10H-ZnS (space group P6$_{3}$mc), -3% uniaxial strain along [11-20]
functional: GGA-PBEsol
mean lateral strain ε$_{lat}$: 0.894 %

W$_{2}$MoCrC$_{4}$ (space group Pmm2), -1.5% biaxial strain in the (001) plane
functional: GGA-PBEsol
D(E) averaged from about 0.2 eV below to about 0.2 eV above E$_{F}$: 0.213 states/eV per atom
strain energy per atom: 12.07 meV/atom
avg. in-plane stress (+ = tension): -13.33 GPa

Pd$_{3}$Ag$_{2}$Cu$_{7}$ (space group P-4m2)
functional: PET-OMat-S (machine-learned potential)
Voigt–Reuss–Hill shear modulus: 44.82 GPa
Young's modulus (Voigt–Reuss–Hill average): 121.3 GPa
second-order elastic constant C$_{11}$: 166.5 GPa
second-order elastic constant C$_{12}$: 127.6 GPa
second-order elastic constant C$_{13}$: 117.7 GPa
second-order elastic constant C$_{33}$: 176.7 GPa

β-Si$_{3}$N$_{4}$
functional: r²SCAN
V/N: 10.4 Å3/atom
lab value: volume 10.40 Å³/atom (295 K, diffraction)

rock salt LiBr (space group Fm-3m), +5.4% shear strain between [001] and [110]
functional: GGA-PBE
static dielectric constant ε$_{0}$: 17.9
lab value: unstrained LiBr (NaCl type, Fm-3m): static permittivity 13.2 (infrared reflectivity oscillator fit)

TiCrS$_{2}$ (space group P-3m1)
functional: GGA-PBE
formation energy from the elements: -1.00 eV/atom

Co$_{3}$Ge$_{2}$ (space group P-6m2), +1.5% uniaxial strain along [0001]
functional: GGA-PBEsol
D(E) averaged from about 0.2 eV below to about 0.2 eV above E$_{F}$: 0.988 states/eV per atom
near-E$_{F}$ spin polarization: -34.78 %
maximum site-projected spin moment: 0.797 μ_B
strain energy per atom: 2.761 meV/atom
uniaxial tensile stress (negative in compression): 4.504 GPa

GeSiO$_{4}$ (space group Cmmm), -1% uniaxial strain along [001]
functional: PBE+D3(BJ)
strain energy per atom: 1.415 meV/atom
uniaxial tensile stress (negative in compression): -5.034 GPa

Cd$_{6}$Se$_{5}$Te (space group R3)
functional: PW91
remark: doubtful: it includes the strain energy of another functional's geometry
formation energy from the elements: -0.57 eV/atom

beta-TaNO (space group P2$_{1}$/c), -4.5% biaxial strain in the (001) plane, other dimensions held
functional: GGA-PBE
average nearest-neighbour interatomic distance: 1.969 angstrom
minimum first-shell distance around O: 1.951 angstrom
maximum first-shell O–neighbour separation r$_{max}$: 2.145 angstrom

CsCl-type NiMn
functional: r²SCAN
D(E) averaged from about 0.2 eV below to about 0.2 eV above E$_{F}$: 0.514 states/eV per atom
near-E$_{F}$ spin polarization: -37.69 %
maximum site-projected spin moment: 3.848 μ_B

Gd$_{2}$TlP$_{2}$ (space group Cmc2$_{1}$)
functional: PBE+U
formation energy from the elements: -0.81 eV/atom

MnBr$_{2}$ (space group P4$_{2}$/mnm)
functional: rev-vdW-DF2
remark: not the ground state
maximum site-projected spin moment: 4.420 μ_B
lab value: MnBr2 (CdI2 type, P-3m1): ordered moment 5 μB (for Mn)

kyanite (Al2SiO5) (space group P-1)
functional: r²SCAN
unit-cell edge length a: 5.568 angstrom
b lattice parameter: 7.123 angstrom
c lattice constant: 7.850 angstrom
ρ$_{calc}$: 3.671 g/cc
average nearest-neighbour interatomic distance: 1.717 angstrom
shortest Al nearest-neighbor distance: 1.819 angstrom
lab value: a = 7.126, b = 7.852, c = 5.572 Å (single crystal, single-crystal X-ray diffraction, on the paper's own axes), density 3.61 g/cm³ (kyanite, specific gravity of mineral)

InBAsSb (space group Pm)
functional: r²SCAN
D(E) averaged from about 0.2 eV below to about 0.2 eV above E$_{F}$: 0.087 states/eV per atom

MgPb$_{2}$S$_{3}$ (space group Pmn2$_{1}$)
functional: HSE06@PBE
theoretical band gap: 1.38 eV